PBEsol+DMFT gives Mn₃CoFe₄B₄ [No. 38] a max. long-lived d moment (PM state) of 1.492 μB, a maximum short-time (τ = 0) d-shell moment of 2.443 μB and a mass enhancement m*/m of 2.570.
HSE06 hybrid DFT gives Mg₂Ag₃F₇ [No. 139] (external pressure of 16 GPa) an onset energy of strong light absorption (abs. coeff. 10/μm) of 6.663 eV, a 589 nm reflectivity of 5.007 %, a refractive index n (λ = 589 nm) of 1.577, an Im(ñ) at 589 nm of 0.000, a refractive index n (λ = 193 nm) of 1.728 and an Im(ñ) at 193 nm of 0.133.
r2SCAN meta-GGA gives Ta11NbCr4 [Pm-3m] (-1% uniaxial strain along [111]) a calculated E_g of 0.00 eV.
PBEsol+SOC predicts that Ni₂LaGeSb [No. 129] has a mean density of states in a window of roughly ±0.2 eV centred on E_F of 0.504 states/eV per atom.
DFT (PBEsol) gives Fe₆Mn [No. 12] (uniaxially strained by +2% along [010]) (remark: not the ground state; doubtful) a mean density of states in a window of roughly ±0.2 eV centred on E_F of 1.605 states/eV per atom, a spin polarization P close to the Fermi level of -6.74 %, a largest on-site spin moment of 0.877 μB, a strain energy of 6.685 meV atom⁻¹ and an applied uniaxial stress (σ > 0 for tension) of 7.790 GPa.
DFT (PBEsol) predicts that Al₂TaTi₃N₂ [No. 164] (P3̄m1 ordered phase, 0% dissimilar pairs) has a calculated E_g of 0.00 eV.
PET-OMat-S (machine-learned potential) gives Fe6Cu3PdNi2 [P4/mmm] (-0.75% biaxial strain in the (001) plane) an atomic volume of 11.9 Å³ per atom.
HSE06 hybrid DFT gives Ni₂KSe₂ [No. 139] (remark: doubtful: it relaxed to a cell whose proportions differ from the given one's by over 8%) a calculated E_g of 0.00 eV. Experimentally, Ni2KSe2 (I4/mmm) has a band gap of 0 eV (metallic, no gap).